Calculated properties

Compound & Space group & System & Theory & Volume [Å³ per atom] & observed \\
\hline
Sb$_2$RuFeO$_6$ & R3, rhombohedral & - & CHGNet 0.3.0 (machine-learned potential) & 13.7 & - \\
InH2F & P4/mmm & -0.75% uniaxial strain along [001] & PBEsol & 15.0 & - \\
Se & P3$_1$21, trigonal & - & PET-OMat-S+D3(BJ) (machine-learned potential) & 25.3 & volume = 27.10 Å³/atom (diffraction) \\
Au$_2$Pd & Cmcm, orthorhombic & - & EAM (force field) & 16.2 & - \\
SrO & P6$_3$/mmc, hexagonal & started as P63/mmc & rigid-ion Morse (force field) & 21.0 & SrO (Fm-3m): volume = 17.18 Å³/atom (diffraction) \\
ScGaO3 & C2/m & - & PBEsol & 11.8 & - \\
SnGeSi4O12 & C2 & -2% biaxial strain in the (001) plane & PET-OMat-S (machine-learned potential) & 13.7 & - \\
AlGa$_2$B$_3$N$_6$ & R3, rhombohedral & at 3 GPa & rev-vdW-DF2 & 10.5 & - \\